Calculated properties

When tetragonal Y4PSe3 (space group I4/mmm, No. 139) is calculated with r2SCAN meta-GGA, the formation energy is -2.0 eV/atom.
We ran r²SCAN+rVV10 on tetragonal BeSb2 (space group I4_1/amd, No. 141) and found that its magnetic moment is 0.0 μB/atom.
When Mo4PdP5 (space group P63/mmc) is calculated with a learned potential, at 300 K with vibrations, on a structure that the potential relaxed and DFT didn't, the volume at 300 K with vibrations by a learned potential is 14.53 Å³ per atom.
We ran HSE06 hybrid DFT on tetragonal Tl2CdSiTe4 (space group I-42m, No. 121) and found that its computed band gap is 1.1 eV.
As measured, NaAlSiO4 (nepheline, P63) has a static permittivity of 6.82 (natural mineral). When monoclinic NaAlSiO4 (space group Pc, No. 7) is calculated with r²SCAN+rVV10, the static dielectric constant is 5.
When tetragonal SrHI (strontium hydride iodide) (space group P4/nmm, No. 129) is calculated with r²SCAN+rVV10, the change of the mean refractive index with pressure is 61.83 10⁻³ per GPa, the largest stress-optic coefficient is 46.23 per TPa, the largest acousto-optic figure of merit for longitudinal sound is 207.5 10⁻¹⁵ s³/kg and the largest Brillouin figure n⁷p²/ρv is 632 10⁻⁹ m² s/kg.
When tetragonal Li2SrGeO4 (lithium strontium germanate) (space group I-42m, No. 121) is calculated with HSE06 hybrid DFT, the formation energy is -2.3 eV/atom.
When Na2CaZrF8 (space group I-4) is calculated with r2SCAN meta-GGA, the electronic permittivity is 2.16, the lowest optical vibration is 32 cm⁻¹ and the top vibration frequency is 530 cm⁻¹.
We ran r²SCAN+rVV10 on rhombohedral Zr3O (space group R-3c, No. 167) and found that its highest plasma frequency is 2.71 eV and its ratio of the highest to the middle plasma frequency is 1.5.
We ran r2SCAN meta-GGA on cubic Nb3As2Se5 (space group Pm-3m, No. 221) and found that its formation energy is -0.8 eV/atom.
We ran r2SCAN meta-GGA on orthorhombic Ta2WH2 (space group Imm2, No. 44) and found that its magnetic moment is 0.0 μB/atom.
When monoclinic AgP8I (space group P2_1/m, No. 11) is calculated with HSE06 hybrid DFT, the computed band gap is 0.9 eV.
We ran linear response in r²SCAN on hexagonal YPdIn (space group P-62m, No. 189) and found that its electron-phonon coupling λ is 0.75.
In experiments on PbTeO3 (C2/c), the volume is 17.46 Å³/atom (295 K, diffraction). When monoclinic PbTeO3 (lead tellurite) (space group P2_1/c, No. 14) is calculated with rev-vdW-DF2, the volume is 18 Å³/atom.
When tetragonal ThP2 (space group I4mm, No. 107) is calculated with r2SCAN meta-GGA, the formation energy is -1.3 eV/atom.
In the lab, YC2 (I4/mmm) shows a superconducting temperature of 3.88 K (CaC2 type (C11a), body-centred tetragonal, polycrystal, arc-melted, magnetic susceptibility). When tetragonal YC2 (space group I4/mmm) is calculated with anisotropic Eliashberg theory in r²SCAN, the superconducting temperature by anisotropic Eliashberg theory in r2SCAN is 3.3 K.
We ran r2SCAN meta-GGA on PtCu3Al8 (space group Pm-3m) and found that its volume is 16 Å³/atom.
We ran r2SCAN meta-GGA on cubic SrMgCd2 (space group Fm-3m, No. 225) and found that its share of sunlight that a flat surface absorbs is 28 %, its plasmonic quality −ε1/ε2 at 532 nm is 1.20, its reflectance at 532 nm is 68 %, its transmittance of daylight through a film 10 nm thick is 40 % and its contrast of the reflectance between polarisations at 532 nm is 0 points.
When tetragonal ZrAs2 (zirconium diarsenide) (space group P4/nmm, No. 129) (wavelength: 633, thickness: 10) is calculated with r2SCAN meta-GGA, the least plasma energy over polarisations is 2.46 eV, the reflectance at 633 nm is 57 %, the plasmonic quality −ε1/ε2 at 633 nm is 0.00, the lightness L* is 79, the redness a* is -1 and the yellowness b* is 3.
We ran r2SCAN meta-GGA on tetragonal CeAsN (space group P4/nmm, No. 129) and found that its density is 6.46 g/cm³, its cohesive energy is 5.19 eV/atom and its states at Fermi level is 0.246 per eV per atom.
We ran r²SCAN's bands fitted to HSE06's (with spin-orbit coupling) on rhombohedral MgAl2Se4 (space group R-3m, No. 166) and found that its band gap of the bands used, in HSE06 with spin-orbit coupling is 2.11 eV.
We ran GGA-PBE on cubic La3Ir4Zn4 (space group I-43m, No. 217) and found that its formation energy is -0.4 eV/atom.
When monoclinic SrTa2V2O11 (space group Cm, No. 8) is calculated with a switching path (energies and Berry phases in r²SCAN), the ideal switching field is 18.8 MV/cm.
When orthorhombic Tb2Rh2In (space group Immm, No. 71) is calculated with a learned potential, quasi-harmonic to first order, on a structure that the potential relaxed and DFT didn't, the thermal expansion along c at 300 K by a learned potential is 16.9 10⁻⁶/K.